Calculated properties

Calculations on Tl2PbF4 (I4/mmm, tetragonal) with PBE yield a calculated band gap of 3.66 eV.
With HSE06, we obtain for RaSrI3 (Cmc21, orthorhombic) a calculated smallest direct gap of 0.98 eV.
Calculations on VFeCoBe (R-3m, rhombohedral) with PBEsol yield a ρ_calc of 7.30 g/cm³ and a Fermi-level density of states of 0.09 per eV per atom.
With r²SCAN, we obtain for SrNi3 (R-3m) a ρ_calc of 7.12 g/cm³, an energy relative to competing phases of 77 meV per atom, a cohesive energy (E_coh) of 3.89 eV per atom and a Fermi-level density of states of 0.73 per eV per atom.
With PBE, we obtain for NiCr2Te4 (C2/m, monoclinic) a calculated band gap of 0.00 eV.
With r²SCAN, we obtain for Mn6PtAu2 (I4/mmm, tetragonal) a mean atomic volume of 15.3 Å3/atom.
With r2SCAN+U, we obtain for CrTeO3F3 (R3, rhombohedral) a mean atomic volume of 12.0 Å3/atom.
With r²SCAN, we obtain for YFeO3 (R3c, rhombohedral) a mean atomic volume of 11.6 Å3/atom. Experimentally, YFeO3 (Pnma) has a volume of 11.19 Å³/atom (diffraction).
Calculations on ReMn3B4 (Pm, monoclinic) with r²SCAN yield a ρ_calc of 9.13 g/cm³, a cohesive energy (E_coh) of 5.69 eV per atom and a Fermi-level density of states of 0.314 per eV per atom.
With r2SCAN+rVV10, we obtain for IrOF4 (C2/c, monoclinic) a formation enthalpy of -1.42 eV per atom.
With r²SCAN, we obtain for PaP2 (C2/m, monoclinic) an incompressibility of 105 GPa.
Calculations on Gd4CN2Se (R-3m, rhombohedral) with r²SCAN (remark: the magnetic order is undecided) yield a net magnetization of 0.00 μ_B/atom.